{"compound": "Ga3P2Sb", "space_group": "P3m1", "method": "PBE", "volume per atom [Å^3/atom]": 23.7}
{"compound": "CoMnLi2P2", "space_group": "P-4m2", "system": "+1% biaxial strain in the (001) plane", "method": "PBE", "cell length a [Å]": 3.742, "c [Å]": 5.842, "mass density [g/cm3]": 3.851, "nearest-neighbor distance averaged over all atoms [Å]": 2.355, "smallest first-neighbour distance of lithium [Å]": 2.610, "d_max from Li to its first coordination shell [Å]": 2.768}
{"compound": "Pd2GeSi2", "space_group": "I4/mmm", "method": "MACE-MPA-0 (machine-learned potential)", "remark": "doubtful: it relaxed to a cell whose proportions differ from the given one's by over 8%", "volume per atom [Å^3/atom]": 16.6}
{"compound": "GeBi3SbS7", "space_group": "P3m1", "method": "LDA", "remark": "doubtful: it includes the strain energy of another functional's geometry", "heat of formation [eV per atom]": -0.39}
{"compound": "chalcopyrite InCuTe2", "method": "PBEsol", "volume per atom [Å^3/atom]": 29.6, "experimental value": "volume 29.33 Å³/atom (diffraction)"}
{"compound": "matlockite PbFCl", "system": "at 1 GPa", "method": "PBEsol", "remark": "doubtful", "harmonic mean of the directional hole effective masses [m₀]": 0.918}
{"compound": "WNbS4", "space_group": "Cmmm", "method": "PBEsol", "DOS within ~0.2 eV of E_F [states/eV per atom]": 0.623}
{"compound": "Ga2InN3", "space_group": "Cmc21", "system": "-0.5% uniaxial strain along [100]", "method": "PBEsol", "cell length a [Å]": 3.263, "lattice constant b [Å]": 17.21, "c [Å]": 5.369, "mass density [g/cm3]": 6.527, "nearest-neighbor distance averaged over all atoms [Å]": 1.974, "smallest first-neighbour distance of gallium [Å]": 1.931}
{"compound": "wurtzite SiC", "method": "GFN1-xTB (tight binding)", "volume per atom [Å^3/atom]": 11.3, "experimental value": "volume 10.34 Å³/atom (diffraction)"}
{"compound": "ordered GeS0.5Se0.5", "space_group": "Pmn21", "system": "+2.4% biaxial strain in the (010) plane", "method": "rev-vdW-DF2", "d_max from Se to its first coordination shell [Å]": 2.604, "out-of-plane strain normal to (010) [%]": -1.138}
{"compound": "CoCr3As4", "space_group": "P2/m", "method": "PBEsol", "mean bond length between the Co site and its 8 nearest neighbours [Å]": 2.479}
{"compound": "Pb3CdCs4Br12", "space_group": "Im-3m", "system": "-1.2% biaxial strain in the (001) plane", "method": "PBEsol", "volume per atom [Å^3/atom]": 37.8}
{"compound": "WS2", "system": "sheet", "method": "PBEsol", "cell length a [Å]": 3.154, "lattice constant b [Å]": 5.655, "nearest-neighbor distance averaged over all atoms [Å]": 2.407, "thickness t measured between outermost atomic centres [Å]": 3.479, "smallest first-neighbour distance of tungsten [Å]": 2.384, "d_max from W to its first coordination shell [Å]": 2.747}
{"compound": "PbSnLi2I6", "space_group": "P4/m", "method": "PBE", "harmonic mean of the directional hole effective masses [m₀]": 0.159}
{"compound": "La2GeSiO7", "space_group": "Cm", "method": "PBEsol", "harmonic mean of the directional hole effective masses [m₀]": 1.504}
{"compound": "TiCoY2O6", "space_group": "Fm-3m", "method": "PBEsol", "density of states at the Fermi level [states/eV per atom]": 0.248, "spin polarisation in the vicinity of the Fermi level [%]": 79.82, "largest local magnetic moment (spin contribution) [μ_B]": 0.710}
{"compound": "TiHfBa2O6", "space_group": "Fm-3m", "method": "PBE", "volume per atom [Å^3/atom]": 13.8}
{"compound": "Mo3Ti2NbN6", "space_group": "P3m1", "method": "r2SCAN", "volume per atom [Å^3/atom]": 10.0}
{"compound": "cubic GaN", "method": "LDA", "Hill-averaged Poisson ratio": 0.268, "calculated Vickers hardness (empirical relation) [GPa]": 16.77, "polycrystalline P-wave velocity [km s⁻¹]": 7.473, "polycrystalline shear wave velocity [km s⁻¹]": 4.209, "Debye temperature Θ_D from the average sound velocity [K]": 625.1, "experimental value": "Knoop hardness 1830 kgf/mm² (zincblende); GaN (P63mc): Poisson's ratio 0.18 (single crystal, 298 K), longitudinal speed of sound 7.8 km/s (from the single-crystal elastic constants), transverse speed of sound 4.444 km/s (single crystal, average of measured single-crystal elastic constants); GaN (wurtzite, P63mc): Debye temperature 600 K"}
{"compound": "ScSi2TaO8", "space_group": "I-4", "method": "PBE", "mass density [g/cm3]": 5.887, "nearest-neighbor distance averaged over all atoms [Å]": 1.739, "cell length a [Å]": 4.702, "c [Å]": 10.46, "mean bond length between the Sc site and its 8 nearest neighbours [Å]": 2.223}
{"compound": "HgCsCl3", "space_group": "Pm-3m", "system": "on the lattice of CsPbCl3", "method": "PBE", "remark": "doubtful", "DOS within ~0.2 eV of E_F [states/eV per atom]": 0.097}
{"compound": "BaCaSn2O6", "space_group": "Pmm2", "method": "SevenNet-l3i5 (machine-learned potential)", "volume per atom [Å^3/atom]": 14.2}
{"compound": "ordered GaAs0.25Sb0.75", "space_group": "Cm", "system": "at 1 GPa", "method": "PBEsol", "theoretical band-gap energy [eV]": 0.00, "experimental value": "GaAs0.25Sb0.75 (alloy, F-43m) at ambient pressure: band gap 0.68 eV (polycrystal, 300 K, optical)"}
{"compound": "W4K3O12", "space_group": "Im-3m", "method": "PBEsol", "softest optical mode frequency at q = 0 (negative if unstable) [cm^-1]": 86.89}
{"compound": "Ni3Pt3Fe2", "space_group": "C2/m", "system": "+2% biaxial strain in the (001) plane", "method": "PBE", "DOS within ~0.2 eV of E_F [states/eV per atom]": 1.087, "spin polarisation in the vicinity of the Fermi level [%]": -56.70, "largest local magnetic moment (spin contribution) [μ_B]": 2.841, "ΔE vs. the undeformed cell [meV/atom]": 11.27, "mean biaxial stress (tension positive) [GPa]": 6.670}
{"compound": "CsCaH3", "space_group": "Pm-3m", "system": "-1% biaxial strain in the (111) plane", "method": "r²SCAN+D4", "remark": "without LO-TO splitting", "highest optical phonon frequency at Γ [cm^-1]": 1054}
{"compound": "ordered Sc0.6Al0.4N", "space_group": "Immm", "system": "-1% biaxial strain in the (001) plane", "method": "PBEsol", "volume per atom [Å^3/atom]": 10.0}
{"compound": "PbCaSn2O6", "space_group": "P4/mmm", "method": "PBE", "mass density [g/cm3]": 7.029, "nearest-neighbor distance averaged over all atoms [Å]": 2.207, "cell length a [Å]": 4.093, "c [Å]": 8.189, "mean bond length between the Sn site and its 6 nearest neighbours [Å]": 2.047}
{"compound": "In3Sc4N7", "space_group": "R-3m", "system": "R-3m order with 29% unlike pairs", "method": "PBE", "volume per atom [Å^3/atom]": 12.2}
{"compound": "Cd2SSe", "space_group": "P3m1", "system": "+2.25% biaxial strain in the (0001) plane, other dimensions held", "method": "SevenNet-l3i5 (machine-learned potential)", "softest optical mode frequency at q = 0 (negative if unstable) [cm^-1]": 41.43}
{"compound": "Hf2SrBaO6", "space_group": "P4/mmm", "method": "PBE", "volume per atom [Å^3/atom]": 14.4}
{"compound": "TiZrPb2O6", "space_group": "Pmm2", "system": "+2.25% biaxial strain in the (010) plane", "method": "PBE0", "theoretical band-gap energy [eV]": 4.07}